* CoNbO3 (space group R-3): PET-OMat-S (machine-learned potential) (remark: not the ground state) stiffness matrix element C44 56.72 GPa, Hill-averaged Poisson ratio 0.354, longitudinal sound speed in the polycrystalline material 5.811 km/s, speed of sound (shear waves, polycrystal) 2.759 km/s, elastic-constant Debye temperature T<sub>D</sub> 408.6 K
* tetragonal Na<sub>2</sub>AgAsSe<sub>4</sub> (space group I-4): PBEsol stiffness matrix element C44 7.91 GPa
* Li2BaGeSe2S2 (space group Fmm2): GW (G₀W₀@PBEsol) calculated VBM–CBM gap 3.15 eV
* cubic ZrCuPdAl (space group F-43m): LDA atomic volume 15.1 Å3/atom
* cubic LaSrMg<sub>4</sub> (space group F-43m): PBEsol bulk modulus B<sub>0</sub> 32 GPa
* tetragonal B<sub>2</sub>PAs (space group P-4m2), under biaxial strain of +1.5% in the (100) plane: PET-OMat-S (machine-learned potential) E(ε) − E(0) 6.367 meV/atom, average in-plane stress (tensile positive) 5.164 GPa
* monoclinic Au<sub>2</sub>InAlS<sub>2</sub>Se<sub>2</sub> (space group C2): MVS reciprocal of the direction-averaged inverse hole effective mass 1.127 m0
* triclinic MgZnCdSe<sub>3</sub> (space group P1): PBEsol atomic volume 25.4 Å3/atom
* cubic SnSTe (space group F-43m): TM mean density of states in a window of roughly ±0.4 eV centred on E<sub>F</sub> 0.302 states/eV per atom
* orthorhombic NbW<sub>3</sub> (space group Immm), under 8 GPa pressure: HSE06 atomic volume 15.8 Å3/atom
* tetragonal CsRbCaF<sub>4</sub> (space group I4mm): PET-MAD-S 1.6 (machine-learned potential) Voigt–Reuss–Hill shear modulus 17.82 GPa, Young's modulus E in the Hill approximation 46.23 GPa, stiffness matrix element C11 84.69 GPa, stiffness matrix element C12 13.81 GPa, stiffness matrix element C13 19.46 GPa, stiffness matrix element C33 67.31 GPa
* rhombohedral HgCd<sub>4</sub>SeTe<sub>4</sub> (space group R3m), under biaxial strain of +0.75% in the (0001) plane: SevenNet-l3i5 (machine-learned potential) min. optical phonon freq. at Γ (imag. as negative) 18.30 cm^-1
* monoclinic Ir<sub>4</sub>Cd<sub>4</sub>AlB (space group C2/m), fixed Ir<sub>4</sub>In<sub>4</sub>AlB cell: r2SCAN min. optical phonon freq. at Γ (imag. as negative) 69.04 cm^-1
* tetragonal Cr<sub>4</sub>Zn (space group I4/m): r2SCAN ρ<sub>calc</sub> 7.729 g/cm3, nearest-neighbor distance averaged over all atoms 2.430 Å, lattice parameter along the a axis 6.401 Å, unit-cell edge length c 2.867 Å, Zn-site bond length averaged over the 14 nearest neighbours 2.664 Å
* tetragonal calcium trisulfide (space group P-42<sub>1</sub>m): r2SCAN static dielectric constant 20.2
* tetragonal Mg<sub>2</sub>PbZnSe<sub>4</sub> (space group I-42m): GLLB-SC reciprocal of the direction-averaged inverse hole effective mass 0.820 m0
* 4H-zinc sulphide, -0.8% axial strain in the [0001] direction: r2SCAN atomic volume 19.5 Å3/atom; vs observed: unstrained ZnS (4-layer polytype, P63mc): volume 19.81 Å³/atom (diffraction)
* rhombohedral K<sub>2</sub>SnTeO<sub>6</sub> (space group R3): TASK (remark: doubtful) reciprocal of the direction-averaged inverse hole effective mass 7.948 m0
* trigonal HfTi<sub>3</sub>Ge<sub>2</sub>C<sub>6</sub> (space group P3m1): PET-MAD-S 1.6+D3(BJ) (machine-learned potential) Voigt–Reuss–Hill shear modulus 70.47 GPa, Young's modulus E in the Hill approximation 183.7 GPa, stiffness matrix element C11 273.8 GPa, stiffness matrix element C12 98.84 GPa, stiffness matrix element C13 92.66 GPa, stiffness matrix element C33 285.0 GPa
* Ca3V2O8 (space group C2/m): HISS+SOC calculated VBM–CBM gap 5.84 eV; vs observed: Ca3V2O8 (R3c): optical gap 3.5 eV (fundamental absorption boundary, optical absorption)
* tetragonal Ba<sub>3</sub>BeN<sub>2</sub>Se (space group P4/mmm): AFQMC cohesion energy 4.107 eV atom⁻¹
* rhombohedral KIrSe<sub>2</sub> (space group R-3m): PET-OMat-S+D3(BJ) (machine-learned potential) atomic volume 22.4 Å3/atom
* Ge (space group Cmmm): SG4 mean density of states in a window of roughly ±0.4 eV centred on E<sub>F</sub> 0.394 states/eV per atom, maximum zone-centre phonon frequency ω<sub>max</sub> of the modelled cell 174.1 cm^-1
* AlBP2 (space group P-4m2), +1% biaxial strain in the (001) plane: PBEsol atomic volume 15.9 Å3/atom
* rhombohedral SrGeS<sub>2</sub> (space group R-3m): PET-OMat-S (machine-learned potential) atomic volume 24.2 Å3/atom
* rhombohedral W<sub>2</sub>NiAl<sub>3</sub> (space group R-3m): MS1 atomic volume 13.6 Å3/atom
* orthorhombic HfRh<sub>2</sub>Ga (space group Immm): PBEsol mean density of states in a window of roughly ±0.4 eV centred on E<sub>F</sub> 0.288 states/eV per atom
* orthorhombic TaZrMo<sub>2</sub>P<sub>4</sub> (space group Amm2): HSE06 calculated VBM–CBM gap 0.00 eV
* CuGaSTe (space group I212121): HISS bulk modulus B<sub>0</sub> 65 GPa
* rhombohedral WMoO<sub>6</sub> (space group R3m), +1% axial strain in the [0001] direction: PBEsol (remark: without LO-TO splitting) highest phonon wavenumber at q = 0 (without LO–TO splitting) 1038 cm^-1
* trigonal SrRh<sub>2</sub>Sb<sub>2</sub> (space group P3<sub>2</sub>21): optB88-vdW E<sub>form</sub> -0.53 eV atom⁻¹
* orthorhombic AlNb<sub>2</sub>C<sub>2</sub> (space group Immm), fixed ZrNb<sub>2</sub>C<sub>2</sub> cell: r2SCAN+SOC mean density of states in a window of roughly ±0.2 eV centred on E<sub>F</sub> 0.470 states/eV per atom